Simulation summary

Zn2NCl [P3m1] by PET-MAD-S 1.6+D3(BJ) (machine-learned potential) => softest optical mode frequency at q = 0 (negative if unstable) 79.08 cm^-1
MgFBr [P63/mmc], under uniaxial strain of +2.4% in the [1-100] direction by HSE06 => calculated minimum direct band gap 5.151 eV
NaNiSe2 [C2/c], ε_biax = +1% in the (001) plane by PBEsol => atomic volume 21 A^3/atom
ZrVSe4 [Pc], ε_biax = -3.6% in the (001) plane by SevenNet-0 (machine-learned potential) => atomic volume 21 A^3/atom
ordered GaP0.875Sb0.125 [Cm], under uniaxial strain of +4.5% in the [010] direction by PBE => atomic volume 22 A^3/atom
VTa2NbO8 [Cmm2], under biaxial strain of +2% in the (001) plane, other dimensions fixed by PBEsol => mean NN distance 2.019 Å, distance from oxygen to the closest atom in its first coordination shell 1.995 Å, maximum distance from O to its first-shell neighbors 2.123 Å
TiSiO4 [Cmmm] by rigid-ion Morse (force field) => softest optical mode frequency at q = 0 (negative if unstable) 38.43 cm^-1
Cs2AgBiIBr5 [I4mm], at p = 4 GPa by PET-OMat-S (machine-learned potential) => atomic volume 34 A^3/atom
FeAlO3 [R32], at p = 2 GPa by HSE03 => magnetic moment per atom 0.0 μB/atom; vs experiment: FeAlO3 (orthorhombic, Pna21) at ambient pressure: saturation moment per atom 0.08 μB (powder, approximate, spontaneous magnetization per Fe)
SnIn [Fd-3m] by MACE-MPA-0 (machine-learned potential) => E_form 0.0 eV per atom
ordered TiS1.5Se0.5, nanosheet, uniaxial strain of -1% parallel to the shortest primitive vector by r2SCAN => ionization potential 6.3 eV
CdCuO2 [R3m], +1% uniaxial strain along [0001], other dimensions held by PBE => density of states within about 0.2 eV of the Fermi energy 0.805 states/eV per atom, ⟨v_F⟩ 1.807 10⁵ m/s, spin polarization near the Fermi level -35.06 %, largest local magnetic moment (spin contribution) 0.311 μB, E(ε) − E(0) 0.354 meV per atom
ScInGaN3 [P3m1] by PET-MAD-S 1.6 (machine-learned potential) (remark: without LO-TO splitting) => highest phonon wavenumber at q = 0 (without LO–TO splitting) 681 cm^-1
ordered AlP0.5As0.5 [R3m] by B3LYP => calculated bandgap energy 2.7 eV
2H-MoS2 [P63/mmc], at 1 GPa by rev-vdW-DF2 => B_0 67 GPa; vs experiment: MoS2 (P63/mmc) at ambient pressure: bulk modulus 53.4 GPa (powder, energy-dispersive synchrotron XRD in a diamond anvil cell)
GaScAl2O6 [Imm2] by HSEsol => calculated bandgap energy 4.4 eV
CaO by LDA (remark: without LO-TO splitting) => highest phonon wavenumber at q = 0 (without LO–TO splitting) 294 cm^-1; vs experiment: highest zone-centre phonon 311 cm⁻¹
Ga3BP3Sb [P3m1] by PBEsol => E_form 0.0 eV per atom
ordered Zr0.5Ti0.5O2 [P-4m2], at p = 6 GPa by PBE => volume change -3.619 %
NaCl-type MoN by WC => density of states within about 0.2 eV of the Fermi energy 0.810 states/eV per atom, ⟨v_F⟩ 6.291 10⁵ m/s
LiAg3Cl4 [P-43m] by CHGNet 0.3.0 (machine-learned potential) => atomic volume 26 A^3/atom
ordered Ge0.4Si0.6 [C2/m], ε_biax = -1% in the (001) plane by HSE06@PBE => calculated bandgap energy 0.9 eV
ZrTi2VC4 [Pmmm], ε_biax = -3.6% in the (001) plane by PET-MAD-S 1.6 (machine-learned potential) => atomic volume 10 A^3/atom
ordered In0.5Ga0.5P [Cm], under uniaxial strain of +1.5% in the [100] direction by PBE => lattice constant a 15.25 Å, unit-cell parameter b 4.029 Å, lattice parameter c 9.635 Å, ρ 4.310 g/cc, mean NN distance 2.440 Å, distance from phosphorus to the closest atom in its first coordination shell 2.361 Å